When AgPS₂ in No. 99 is calculated with GGA-PBEsol (remark: without LO-TO splitting), the ω_max(Γ) is 485 cm-1. When intermetallic Cr₂Co₃ in No. 139 (at 20 GPa) is calculated with r²SCAN, the calculated electronic band gap is 0.00 eV. When the tantalum niobium molybdenum carbide TaNb₂MoC₄ in No. 8 (+1.8% shear strain between [100] and [010]) is calculated with HSE, the D(E) averaged from about 0.2 eV below to about 0.2 eV above EF is 0.190 states/eV per atom, the elastic strain energy is 3.039 meV/atom and the shearing stress (τ) is 4.953 GPa. When CO2 (Pa-3) is measured, the volume is 14.82 Å³/atom (150 K, diffraction). We ran SevenNet-0+D3(BJ) (machine-learned potential) on CO₂ in No. 136 and found that its V/N is 14.4 Å³ per atom. We ran GGA-PBEsol on the yttrium indium bismuth telluride YIn₂BiTe₄ in No. 10 (remark: doubtful: differences from other cells or methods may come from unequal k-meshes, smearings or other settings) and found that its bulk elastic modulus is 35 GPa. We ran HSE on intermetallic Nb₈Rh in No. 69 and found that its calculated electronic band gap is 0.00 eV. When Mg₃GeO in No. 221 is calculated with GGA-PBEsol, the polycrystalline shear modulus in the Voigt-Reuss-Hill approximation is 60.71 GPa, the polycrystalline Young's modulus (Hill) is 145.3 GPa, the C11 is 161.0 GPa, the C12 is 39.43 GPa, the C44 is 60.65 GPa and the Poisson's ratio from the Hill-averaged bulk and shear moduli is 0.197. We ran HSE on intermetallic Sr₆ZnIn in No. 65 and found that its D(E) averaged from about 0.2 eV below to about 0.2 eV above EF is 0.580 states/eV per atom. When the chromium iron silicide CrFe₂Si₃ in No. 65 is calculated with PBEsol+DMFT, the largest local d moment surviving at long times in the paramagnet is 0.831 μ_B, the largest instantaneous d-shell magnetic moment is 2.077 μ_B and the quasiparticle mass renormalization is 2.129. When the strontium oxide SrO₂ in No. 139 (-2% uniaxial strain along [100]) is calculated with GGA-PBEsol, the elastic strain energy is 2.518 meV/atom and the uniaxial stress (tension positive) is -2.968 GPa. We ran r²SCAN+rVV10 on Ca2Co3Cd in R-3m and found that its bulk elastic modulus is 72 GPa. We ran HSE on LiCd2InSe4 in I-42m (+1.5% biaxial strain in the (001) plane) and found that its calculated electronic band gap is 2.04 eV. We ran BLYP on CeSn in Pm-3m (remark: doubtful: it includes the strain energy of another functional's geometry) and found that its energy relative to the I41/amd phase is 20.23 meV/atom. We ran SevenNet-0 (machine-learned potential) on intermetallic Ba₂Zn₇Al in No. 115 (remark: without LO-TO splitting) and found that its ω_max(Γ) is 172 cm-1. When Sn₂Ge₃Se₅ in No. 71 (-1.5% biaxial strain in the (001) plane) is calculated with PET-MAD-S 1.6 (machine-learned potential), the V/N is 24.0 Å³ per atom. When Cr7Ga3 in C2/m (+4.5% uniaxial strain along [010]) is calculated with GGA-PBEsol (remark: doubtful), the D(E) averaged from about 0.2 eV below to about 0.2 eV above EF is 0.456 states/eV per atom, the spin polarization near the Fermi level is -23.84 %, the highest spin magnetic moment among all atomic sites is 2.003 μ_B, the elastic strain energy is 14.27 meV/atom and the uniaxial stress (tension positive) is 8.353 GPa. Experimentally, MnS (P63mc) has an ordered moment of 5 μB (wurtzite, for Mn). When gamma-MnS in P63mc is calculated with HSE (remark: not the ground state), the highest spin magnetic moment among all atomic sites is 4.517 μ_B. We ran r²SCAN on Ba₂Ag₂S₂Se in No. 12 and found that its V/N is 28.5 Å³ per atom. We ran r²SCAN on Fe2PtAu3Ir2 in Pmmm and found that its formation energy is 0.11 eV atom⁻¹. We ran GGA-PBEsol on YLuO3 in Pnma (+3% biaxial strain in the (100) plane) and found that its calculated electronic band gap is 3.81 eV. When Sc₄Se₃Te₃ in No. 166 is calculated with r²SCAN+D3(BJ), the V/N is 26.8 Å³ per atom. We ran TPSSh on the sodium barium arsenide Na₄BaAs₂ in No. 166 and found that its calculated direct band gap is 1.165 eV. When CoPtIr2Si5 in P3m1 is calculated with r²SCAN, the D(E) averaged from about 0.2 eV below to about 0.2 eV above EF is 0.401 states/eV per atom. We ran MACE-MPA-0 (machine-learned potential) on intermetallic LaAg₄Al₂ in No. 139 and found that its V/N is 19.7 Å³ per atom.